| Formula | Symmetry | System | Method | Theoretical band gap [eV] | measured |
|---|---|---|---|---|---|
| WMgO4 | C2/c, No. 15 | - | GW (G0W0 from HSE06) | 6.32 | WMgO4 (wolframite, monoclinic, P2/c): band gap 4.06 eV |
| Bi3AuCu2Sr6 | Immm, No. 71 | - | HISS | 0.39 | - |
| Ca4OS3 | Pmn2_1, No. 31 | - | DD-RSH-CAM | 4.92 | - |
| AlIr2Ti | Fm-3m, No. 225 | - | HSE06 | 0.00 | - |
| PbRb2F2Cl2 | I4/mmm, No. 139 | - | AM05 | 3.43 | - |
| W3NbCN3 | P-6m2, No. 187 | - | HSE12 | 0.00 | - |
| AlIn3Sb4 | R3m, No. 160 | - | r2SCAN+rVV10 | 0.41 | - |
| Mg5CdS3Se3 | Pmm2 | - | HSE06 | 2.00 | - |
| TaCo2Ga | Fm-3m | -3.6% biaxial strain in the (001) plane, other dimensions held | r²SCAN | 0.00 | - |
| PtNi3Se6 | R3 | - | HSE06 | 0.00 | - |
| Sc2Co | I4/mcm | - | SCAN+rVV10 | 0.00 | - |
| Pb3SnGe4 | P3m1, No. 156 | - | HSE06 | 0.00 | - |
| GaZn3 | P-1, No. 2 | - | HSE06 | 0.00 | - |
| CuScMg2 | F-43m, No. 216 | - | HSE06 | 0.00 | - |
| Ni3Ta | Pm-3m, No. 221 | - | HSE06 | 0.00 | - |
| Na2YBiO4 | P2/m | at 2.5 GPa | HSE12 | 3.47 | - |
| Zn5MgTe6 | P3m1, No. 156 | biaxially strained by -1.6% in the (10-10) plane | GW (G0W0 from PBEsol) | 2.23 | - |
| In3Ga3SSe5 | Cm | - | HSE06+D3(BJ) | 1.52 | - |
| Ga2Al3InN6 | Cm, No. 8 | biaxially strained by -3% in the (001) plane | LDA | 2.56 | - |
| PtNiZn2Y2Ge4 | C222, No. 21 | - | PBEsol+DMFT | 0.00 | - |
| NiCo2Nb | P4/mmm, No. 123 | - | PBEsol | 0.00 | - |
| TaAgPd | Ama2 | - | HISS | 0.00 | - |
| WMoTi2Ge4Si4 | C222, No. 21 | - | optPBE-vdW | 0.00 | - |
| Ti2Se3 | R-3c | +0.5% biaxial strain in the (0001) plane | LAK | 0.00 | - |
| GaS | Pnnm | - | HSE06 | 3.00 | GaS (phase not stated): band gap 2.5 eV (indirect, bulk) |
| CdSe | R3m, No. 160 | - | HSE06 | 1.52 | CdSe (phase not stated): band gap 1.74 eV (bulk, direct) |
| K2PbGeBr6 | R3 | at 3 GPa | TASK | 2.79 | - |
| Mn5Fe3N2 | I4/mmm | - | HSE06 | 0.00 | - |
| PdTa3 | Pm-3n, No. 223 | - | optPBE-vdW | 0.00 | - |
| SnNi2Er2 | Immm, No. 71 | constrained to the Y2Ni2Sn lattice | HSE06 | 0.00 | - |
| Au2Se | P-3m1, No. 164 | - | HSE03 | 0.00 | - |
| Mo5W | P-3m1, No. 164 | - | HSE06 | 0.00 | - |